At the PBEsol level, PbTiO3 (P4mm) (at 12 GPa) shows a mean atomic volume of 11.4 Å^3/atom. When PbTiO3 (P4mm) at ambient pressure is measured, the volume is 12.67 Å³/atom (158 K, diffraction).
At the r²SCAN level, hexagonal PtCu$_3$ (#187) shows a ΔH$_f$ of -0.06 eV atom⁻¹. In experiments on PtCu3 (Pm-3m), the formation enthalpy is -43.2 kJ/mol.